CoB [Pnma, #62], -3% isotropic strain within the (010) plane by r2SCAN → volume 7 Å³/atom [expt.: unstrained CoB (Pnma): volume = 7.86 Å³/atom (diffraction)]
La4PAsBiSb [P2/m, #10] by MACE-MPA-0 (machine-learned potential) → formation energy -1.4 eV/atom
ScSeCl [F-43m, #216] by rSCAN → hole mass (harmonic mean over directions) 0.547 m_e
PbCdSe2 [R-3m, #166], uniaxial strain ∥ [0001]: +2%, transverse dimensions constant by GW (G₀W₀@r²SCAN) → calculated smallest direct gap 1.384 eV
ZrTiTe4 [C2/m], at 1 GPa by LDA → density of states within about 0.2 eV of the Fermi level 0.408 states/eV per atom
In3BP3Sb [Amm2, #38] by r2SCAN (remark: doubtful) → static dielectric constant 15
Pb2Te5 [C2/m] by r2SCAN → volume 38 Å³/atom
ordered Ta0.25Nb0.75VAl [Pmm2, #25] by PBEsol → volume 15 Å³/atom